ditantalum boride (space group I4/mcm) was studied in r2SCAN, where its V/N equals 14 Å^3/atom. When it is measured, the volume is 13.56 Å³/atom (diffraction).
Zn2Cd2S3Se (space group Pmm2) was studied in TASK, where its electron band mass equals 0.20 m0.
Within PBEsol, Co3Si (space group P63/mmc) is found to have a magnetization M of 0.7 μB/atom.
C<sub>4</sub>H<sub>6</sub>Cl<sub>10</sub>Ge<sub>4</sub> (space group P-1) was studied in HSE06+D3, where its calculated energy band gap equals 5.4 eV.
Within PBEsol, NiPt<sub>2</sub>Cu<sub>4</sub> (space group R3m) is found to have a DOS within ~0.2 eV of E<sub>F</sub> of 0.766 states/eV per atom, a near-E<sub>F</sub> spin polarization of -38.39 % and a largest on-site spin moment of 0.587 μB.
Within rSCAN, A15 V<sub>3</sub>Pb (remark: doubtful: it includes the strain energy of another functional's geometry) is found to have a formation energy of 0.2 eV atom⁻¹.
Within r2SCAN+rVV10, AlB5N3Sb3 (space group Amm2) (remark: doubtful: two programs disagree under rev-vdW-DF2) is found to have an a-axis lattice constant of 6.173 angstrom.
Ca2NbO4 (space group I4/mmm) was studied in PBEsol, where its V/N equals 13 Å^3/atom.
Within EAM (force field), Cu2Al3 (space group P-3m1) (-1.6% biaxial strain in the (10-10) plane) is found to have a total energy per atom referenced to zero strain of -0.992 meV per atom and an average of the two in-plane principal stresses (tension taken as positive) of 1.533 GPa.
Within r2SCAN, CdHg4SeTe4 (space group Imm2) (-3% biaxial strain in the (001) plane) is found to have a longest Cd–X distance (X = first-shell neighbor) of 2.841 angstrom and a strain perpendicular to the (001) plane of 4.127 %.
Within PBEsol, PbSnSTe (space group P2/m) is found to have a calculated energy band gap of 0.0 eV.
In<sub>2</sub>GeS<sub>5</sub> (space group P1) was studied in PET-MAD-S 1.6 (machine-learned potential), where its formation energy equals -0.6 eV atom⁻¹.